Computed values

r²SCAN run on Ti2V4MoWSi4 (Cm) finished: lattice parameter a = 8.514 Å, lattice constant b = 6.549 Å, cell length c = 6.349 Å, volumetric mass density = 6.895 g cm⁻³, mean NN distance = 2.502 Å, lattice parameter β (conventional cell) = 109.8 deg
r²SCAN run on HfV2C2 (R-3m) finished: lattice parameter a = 3.051 Å, cell length c = 21.55 Å, volumetric mass density = 8.727 g cm⁻³, mean NN distance = 2.087 Å
HSE06 run on RbCuF6 (R-3) (remark: doubtful: two programs disagree under PBEsol) finished: lattice parameter a = 7.702 Å, average distance from the Rb site to its 12 nearest neighbors = 3.077 Å
HSE06 run on In3Al3P4As2 (P3m1), (0001) in-plane biaxial strain of +3% finished: lattice parameter a = 4.184 Å, cell length c = 19.68 Å, volumetric mass density = 3.891 g cm⁻³, mean NN distance = 2.481 Å, shortest As–X distance (X in the first shell) = 2.445 Å, longest As bond length in the first coordination shell = 2.599 Å
HSE06 run on PbCd4Se5 (Imm2), -4.5% uniaxial strain along [001] finished: lattice parameter a = 4.440 Å, lattice constant b = 23.18 Å, cell length c = 5.959 Å, volumetric mass density = 5.695 g cm⁻³, mean NN distance = 2.683 Å, shortest Se–X distance (X in the first shell) = 2.649 Å
r²SCAN run on PbGeTeO6 (P312) finished: lattice parameter a = 5.103 Å, cell length c = 5.475 Å, volumetric mass density = 6.769 g cm⁻³, mean NN distance = 1.984 Å; vs experiment: a = 5.089, c = 5.449 Å (powder, X-ray diffraction)
r²SCAN run on Ag3BiSe4 (I-42m), (001) in-plane biaxial strain of -1.2% finished: lattice parameter a = 6.031 Å, cell length c = 12.38 Å, volumetric mass density = 6.256 g cm⁻³, mean NN distance = 2.622 Å, shortest Se–X distance (X in the first shell) = 2.609 Å, longest Se bond length in the first coordination shell = 2.711 Å
r²SCAN run on CaVCrB6 (Imm2), +0.8% biaxial strain in the (001) plane finished: lattice parameter a = 3.077 Å, lattice constant b = 6.740 Å, cell length c = 8.242 Å, volumetric mass density = 4.038 g cm⁻³, mean NN distance = 1.964 Å, shortest V–X distance (X in the first shell) = 2.164 Å
r²SCAN run on copper germanide (P63/mmc) finished: lattice parameter a = 5.236 Å, cell length c = 4.178 Å, volumetric mass density = 8.814 g cm⁻³, mean NN distance = 2.573 Å; vs experiment: a = 4.169, c = 7.499 Å (D0_18, phase stable above 636 C)
PBEsol run on Co3GeSi (Cmcm), in the ferromagnetic phase finished: lattice parameter a = 2.790 Å, lattice constant b = 11.60 Å, cell length c = 7.188 Å, volumetric mass density = 7.924 g cm⁻³, mean NN distance = 2.289 Å
HSE06 run on Sc2AsPO6 (R3m) finished: lattice parameter a = 5.695 Å, cell length c = 15.46 Å, volumetric mass density = 3.348 g cm⁻³, mean NN distance = 1.782 Å
r²SCAN run on Au3Cu2 (P-3m1), under uniaxial strain of +3.6% in the [11-20] direction finished: lattice parameter a = 4.193 Å, cell length c = 5.244 Å, volumetric mass density = 14.50 g cm⁻³, mean NN distance = 2.592 Å, shortest Au–X distance (X in the first shell) = 2.591 Å, longest Au bond length in the first coordination shell = 3.165 Å